Simulation summary

Crystal & Space group & Case & Method & Result & observed \\
\hline
trigonal ZrPdTe$_{4}$ & P$\bar{3}$m1, trigonal & - & rev-vdW-DF2 & density of electronic states g(E) within roughly 0.2 eV on either side of the Fermi level 0.342 states/eV per atom; unscreened plasma energy averaged over polarisation directions 2.691 eV; Drude plasma frequency for light polarized in the basal plane 2.944 eV; ħω_p,c 2.095 eV; ρ × λ (directional average) 34.60 10⁻¹⁶ Ω m²; product of resistivity and electron mean free path in the ab plane 28.73 10⁻¹⁶ Ω m² & - \\
WS2 & - & sheet & HSE06@PBE & E$_{vac}$ − E$_{CBM}$ 3.56 eV & - \\
Si2GeSn & P-4m2 & +1% biaxial strain in the (001) plane & PBEsol & strain along the (001) plane normal -0.832 % & - \\
3R-MoS$_{2}$ & - & under uniaxial strain of +3.6% in the [11$\bar{2}$0] direction & PET-OMat-S+D3(BJ) (machine-learned potential) & V/N 17.8 A^3/atom & unstrained MoS2 (R3m): volume 17.68 Å³/atom (diffraction) \\